Computed values

quartz (SiO2) (space group #154), +2% [0001] uniaxial strain, lateral dimensions fixed by HSE06@PBE => calculated direct band gap 7.907 eV; vs expt.: unstrained SiO2 (P42/mnm): optical gap = 8.75 eV (single crystal, 290 K, optical absorption threshold)